| Compound | Theory | Magnetic moment [μB/atom] | expt. |
|---|---|---|---|
| Heusler TiCo$_{2}$Si | DFT (PBEsol) | 0.49 | saturation moment per atom 0.49 μB (L2_1 Heusler, 5 K, SQUID magnetometry) |